Computed values

At the PBE+rVV10L level, MnNiP [P-62m, #189] (-1.6% biaxial strain parallel to (0001)) shows a magnetic moment of 0.77 μ_B/atom. At the LAK level, MgZnFe2F10 [C2, #5] (remark: not the ground state) shows a magnetic moment of 0.71 μ_B/atom. According to DFT (PBEsol), Heusler TiCo2Sn [Fm-3m] (+2% uniaxial strain along [110], other dimensions held) has a magnetic moment of 0.50 μ_B/atom. Measurements on unstrained TiCo2Sn (L2_1 Heusler, Fm-3m) find a saturation moment per atom of 0.4925 μB (5 K, SQUID magnetometry). At the DFT (PBE) level, Sr2Mn2ZnPb3 [I4mm, #107] shows a magnetic moment of 0.81 μ_B/atom. According to DFT (PBE), BaCo2AsPO8 [R3] (-3% biaxial strain in the (0001) plane, other dimensions held) has a magnetic moment of 0.46 μ_B/atom. According to DFT (PBEsol), Ti2Nb3CrN6 [P3m1] (+2% uniaxial strain along [11-20], other dimensions held) has a magnetic moment of 0.18 μ_B/atom. According to DFT (PBEsol), CoCrO4 [Pnma, #62] has a magnetic moment of 0.13 μ_B/atom. According to PBE+U, K3Fe2O4 [Fdd2, #43] has a magnetic moment of 0.00 μ_B/atom. According to r²SCAN+rVV10, VRuSi [P-62m, #189] has a magnetic moment of 0.40 μ_B/atom. At the DFT (PBEsol) level, cubic LaMnO3 shows a magnetic moment of 0.68 μ_B/atom. At the DFT (PBEsol) level, Fe2CoNiB2 [Cm] shows a magnetic moment of 0.83 μ_B/atom. According to DFT (r2SCAN), K2MnSe2O7 [P-421m, #113] has a magnetic moment of 0.00 μ_B/atom. According to DFT-LDA, Sr2MnVO6 [P4/mmm, #123] has a magnetic moment of 0.27 μ_B/atom. According to DFT (PBE), Zr4NiP [P4/mcc, #124] has a magnetic moment of 0.00 μ_B/atom. At the DFT (PBEsol) level, MnVPAs [P3m1] shows a magnetic moment of 0.40 μ_B/atom. At the optB88-vdW level, CoAl [Imma] shows a magnetic moment of 0.00 μ_B/atom.